* Al2BaGe2 in #139: PBEsol with the coupling to phonons electronic specific heat coefficient γ 3.05 mJ/(mol K²)
* Pb3O2Br2 in #62: r²SCAN+rVV10 volume per atom 25.1 Å^3/atom; vs experimental value: volume 25.20 Å³/atom (diffraction)
* Ti2HgSrO6 in #137: r²SCAN with independent particles and HSE06's gap, at long wavelengths long-wavelength birefringence in the independent-particle approximation 0.053, zero-frequency IPA refractive index n(0) 2.42
* Ag2Sr in #74: r2SCAN lowest principal value of ρe-ph at 300 K from the r2SCAN functional 8.10 μΩ-cm, r2SCAN electrical resistivity anisotropy ratio (max/min) 1.67, phonon-limited resistivity at 77 K from the Ziman formula (r2SCAN) 2.18 μΩ-cm, phonon-limited temperature coefficient of resistivity α (r2SCAN, 300 K) 0.343 % per K, Drude relaxation time at 300 K (r2SCAN) 23.1 fs, unscreened plasma frequency ωp from the r²SCAN functional 4.56 eV
* Hf6NiBe22 in Fm-3m: a learned potential, harmonic, on a structure that the potential relaxed and DFT didn't wavenumber of the lowest-lying q = 0 optical phonon computed with an ML potential (negative for an unstable mode) 54 cm^-1, highest Γ-point phonon frequency without LO-TO splitting (machine-learning potential) 627 cm^-1, minimum phonon frequency over cell-doubling q-points with a machine-learned interatomic potential (negative values denote imaginary frequencies) 37 cm^-1, largest imaginary phonon frequency from a machine-learning potential (given as negative, 0 if none) 0 cm^-1, phonon ω_max (MLIP) 628 cm^-1, average phonon frequency from a machine-learning interatomic potential 394 cm^-1
* ThNI in P4/nmm: r²SCAN+D4 calculated density 7.80 g/cm^3, energy above the convex hull of competing phases -368 meV per atom
* LiGe2N3 in #36: r²SCAN+rVV10 ΔEf -0.47 eV per atom
* Co2SmBaO5 in #47: r2SCAN (remark: 4f moments left out) net spin moment 0.00 μB per atom